Formula	Space group	Case	Functional	Remark	Result	measured
BaSrO2	R-3m	+2.25% shear strain between [0001] and [11-20]	GGA-PBEsol	-	lowest optical phonon frequency at Γ (imaginary shown as negative) 78.52 cm^-1	-
Ti3W3SiGe2	P-62m	-	PET-OMat-S (machine-learned potential)	-	ΔE_f -0.42 eV atom⁻¹	-
Cu2AlGaO4	P-31m	-	GGA-PBEsol	-	V/N 10.4 Å^3/atom	-
Bi2Sb4Te9	#164	-4.5% (0001) biaxial strain, out-of-plane dimension fixed	PET-MAD-S 1.6+D3(BJ) (machine-learned potential)	-	strain energy per atom 37.03 meV per atom; average in-plane normal stress (+ tensile, − compressive) -4.380 GPa	-
LuO8Ta2Y	#5	+2.4% (001) biaxial strain, out-of-plane dimension fixed	r²SCAN	doubtful	strain energy per atom 13.43 meV per atom	-
K2PdCl4 (potassium tetrachloropalladate(II))	#123	-	r²SCAN	without LO-TO splitting	highest Γ-point phonon frequency 323 cm^-1	highest zone-centre phonon = 332 cm⁻¹ (powder, far-infrared spectrum)
GaIn2Sb3	#119	-	PBEsol+D3	-	ΔE_f -0.07 eV atom⁻¹	-
alpha-silicon nitride	#159	+0.8% biaxial strain parallel to (10-10)	HSE06@PBE	-	calculated band gap E_g 6.12 eV	unstrained Si3N4 (P31c): optical gap = 5.6 eV (powder, diffuse reflectance edge)
AuCd2	#140	-	GGA-PBE	-	density of electronic states g(E) within roughly 0.2 eV on either side of the Fermi level 0.340 states/eV per atom	-
211 MAX phase vanadium aluminum carbide	-	P = 3 GPa	GGA-PBEsol	-	V/N 11.5 Å^3/atom	-
wurtzite magnesium telluride	-	-	GW (G0W0 from LDA)	-	calculated band gap E_g 3.43 eV	band gap = 3.49 eV (β, wurtzite, direct)
Ca3PbSe	#221	P = 1 GPa	GGA-PBEsol	doubtful: differences from other cells or methods may come from unequal k-meshes, smearings or other settings	arithmetic mean of the Voigt and Reuss shear moduli 24.15 GPa; Hill Young's modulus E_H 60.18 GPa; elastic modulus C11 103.8 GPa; elastic modulus C12 7.36 GPa; elastic modulus C44 14.60 GPa; ν_VRH 0.246	-
Rb2NaAgTi2O6	C2	+2.25% shear strain between [001] and [010]	r²SCAN	-	strain energy per atom 0.537 meV per atom; τ_shear 0.553 GPa	-
Zr2TaTiSi4	Pm	+1% uniaxial strain along [100]	GGA-PBEsol	-	distance from Zr to its farthest first-shell neighbor 2.922 Å; average transverse strain -0.240 %	-
Ti2SnO6	C2	+1% biaxial strain in the (001) plane	GGA-PBEsol	-	V/N 19.0 Å^3/atom	-
GaO6Pb2Sb	#123	+2.25% [110] uniaxial strain	GGA-PBEsol	-	V/N 12.7 Å^3/atom	-
Hf3O8Zr	#121	+2.4% biaxial strain parallel to (100)	GGA-PBEsol	doubtful	hole effective mass m_h* harmonically averaged over directions 1.394 mₑ	-
CoPdSbAs	Pmm2	+2.4% biaxial strain in the (001) plane	GGA-PBEsol	-	V/N 17.0 Å^3/atom	-
Mo2O12ReW	#107	+1.2% [001] uniaxial strain	GGA-PBEsol	-	cell parameter a 7.500 Å; lattice constant c 7.861 Å; density 5.663 g/cm3; ⟨d_NN⟩ 1.817 Å; minimum first-shell distance around O 1.737 Å; distance from O to its farthest first-shell neighbor 1.910 Å	-
GaIn3P4	#6	-	GGA-PBE	-	ΔE_f -0.26 eV atom⁻¹	-
Sn3GeO4	Cm	-	DFT-LDA	-	conduction-band effective mass 0.31 mₑ	-
Hf3Zr5N8	P-6m2	P-6m2 order with 12% unlike pairs	revTPSS	doubtful: it includes the strain energy of another functional's geometry	ΔE_f -1.83 eV atom⁻¹	-
perovskite rubidium manganese fluoride	-	-	LDA+U	-	calculated band gap E_g 3.81 eV	-
BrCd2IP2Sn2	-	freestanding sheet	HSE06+D3(BJ)	doubtful	IP 5.63 eV	-